Computed values

formula; space group; case; method; volume [Å3/atom]; lab value
Li2Zn; P6/mmm, No. 191; -; PET-OMat-S (machine-learned potential); 15; -
ordered TiSi0.5Ge0.5; P-6m2, No. 187; (11-20) plane strained biaxially by -1%; PBEsol; 17; -
Ti6GaSb; P-6m2; at 2.5 GPa; PET-OMat-S (machine-learned potential); 17; -
Ga2Al2P3As; Amm2, No. 38; ε_[010] = -2.4%, uniaxial; GFN1-xTB (tight binding); 22; -
Li2NiW2O8; P-1, No. 2; -; PET-OMat-S (machine-learned potential); 11; volume = 10.34 Å³/atom (diffraction)
ZrMn6Al3As3; P-6m2, No. 187; (0001) plane strained biaxially by +4.5%; PET-OMat-S (machine-learned potential); 15; -
BaPCl; Cc, No. 9; -; PBEsol; 29; -
Sr2TaSnO6; P4/mmm, No. 123; 5 GPa; r2SCAN; 13; -
ordered P2Se0.5S2.5; Cm, No. 8; -; LDA; 18; -
ordered Ge0.25Si0.75; P3m1, No. 156; (0001) plane strained biaxially by -3%; LDA; 19; -
Cs4SnPI3; P-6m2, No. 187; -; PBE+D3; 59; -
cubic Na3SbSe4; I-43m; -; PBE+D3(BJ); 25; volume = 26.38 Å³/atom (diffraction)